First-principles data

Within PET-OMAD-S (machine-learned potential), Na3InI6 [R-3] is found to have a formation energy from the elements of -1.05 eV per atom. Within PBEsol, BAl3P3Sb [P3m1] is found to have a volume of 20.0 Å3/atom. NaLaSnO4 [P4/nmm] was studied in MACE-MPA-0 (machine-learned potential) (remark: without LO-TO splitting), where its highest-frequency Γ mode without LO–TO splitting equals 691 cm-1. Al2B3N5 [R3m] (-0.75% (0001) biaxial strain) was studied in PET-MAD-S 1.6 (machine-learned potential), where its lattice thermal conductivity (κxx + κyy + κzz)/3 at room temperature equals 106.6 W/m·K, its in-plane (⊥ c) lattice thermal conductivity at room temperature equals 131.3 W/m·K, its lattice thermal conductivity in the c direction at room temperature equals 57.17 W/m·K and its lattice thermal conductivity (κxx + κyy + κzz)/3 at room temperature with one isotope per element equals 111.7 W/m·K. Within r2SCAN, LiHTe [Ama2] is found to have a static dielectric constant ε0 of 5.4. Si2SeS3 [C2] was studied in r2SCAN, where its lattice thermal conductivity (κxx + κyy + κzz)/3 at room temperature equals 10.54 W/m·K and its lattice thermal conductivity (κxx + κyy + κzz)/3 at room temperature with one isotope per element equals 10.88 W/m·K. Within PBEsol, Mg3Hf2TiIr3Ga3 [Imm2] (+2.4% (001) biaxial strain) is found to have a volume of 15.8 Å3/atom. L12 TiPd3 [Pm-3m] was studied in PET-OMat-S (machine-learned potential), where its volume equals 15.1 Å3/atom. Measurements on it find a volume of 13.94 Å³/atom (diffraction). Within LDA, Mg3CdO4 [Cmmm] (10 GPa) is found to have a calculated energy band gap of 2.56 eV. CoPdAgIn [Pmmm] ([001]–[010] shear strain: +4.5%) was studied in v2-sregTM, where its net magnetization equals 0.40 μ_B/atom. Within HSE12s, Sn3CGe2 [I-4m2] is found to have a Debye temperature ΘD from the average sound velocity of 314.0 K. SrCuP [P63/mmc] was studied in PBEsol+D3(BJ), where its density of states within about 0.2 eV of the Fermi energy equals 0.109 states/eV per atom. YScRuAg [P4mm] was studied in vdW-DF2, where its volume equals 21.5 Å3/atom. Within r2SCAN, BaPdInGa [R3m] is found to have a formation energy from the elements of -0.61 eV per atom. Within OFR2, PtTe [R-3m] (+0.8% (0001) biaxial strain) is found to have a density of states within about 0.2 eV of the Fermi energy of 0.475 states/eV per atom and a mean Fermi speed of 7.769 10⁵ m/s. Within HSE06, Ca2Pt2Ga [Immm] (at the lattice parameters of Ca2Pt2Sn) is found to have a min. optical phonon freq. at Γ (imag. as negative) of 71.55 cm-1. Sc4S3O4 [Amm2] was studied in PBEsol, where its B0 equals 118 GPa. Within HSE06+D3(BJ), InSb3Se2Te4 [R3m] (at the lattice parameters of BiSb3Se2Te4) is found to have a calculated minimum direct band gap of 0.530 eV. Within r2SCAN, t-ZrO2 (+2% axial strain in the [100] direction) is found to have a calculated energy band gap of 4.49 eV. Measurements on unstrained ZrO2 (tetragonal, P42/nmc) find a band gap of 5.8 eV. Sn2Pb3Si3 [R3m] was studied in LDA, where its density of states within about 0.2 eV of the Fermi energy equals 0.443 states/eV per atom. Sr2Zn3CdO6 [C2] (on the lattice of Ba2Zn3CdO6) was studied in PBEsol, where its min. optical phonon freq. at Γ (imag. as negative) equals -83.11 cm-1. Within r2SCAN, Cd2OTe [I-42d] (+3% equibiaxial strain in (001), other strain components zero) is found to have an avg. NN distance rNN of 2.422 Å, a minimum distance from O to its nearest neighbors of 2.262 Å and a longest O–neighbour distance in the first coordination sphere of 2.262 Å. GaCl [C2/m] ([100]–[010] shear strain: +1.2%) was studied in optPBE-vdW, where its E_strain equals 0.140 meV/atom and its shear stress τ equals 0.134 GPa. Within PET-OMat-S (machine-learned potential), GeSi2 [P-3m1] (-1.5% biaxial strain in the (0001) plane) is found to have an E_strain of 5.787 meV/atom and a direction-averaged in-plane stress σip (positive for tension) of -2.959 GPa.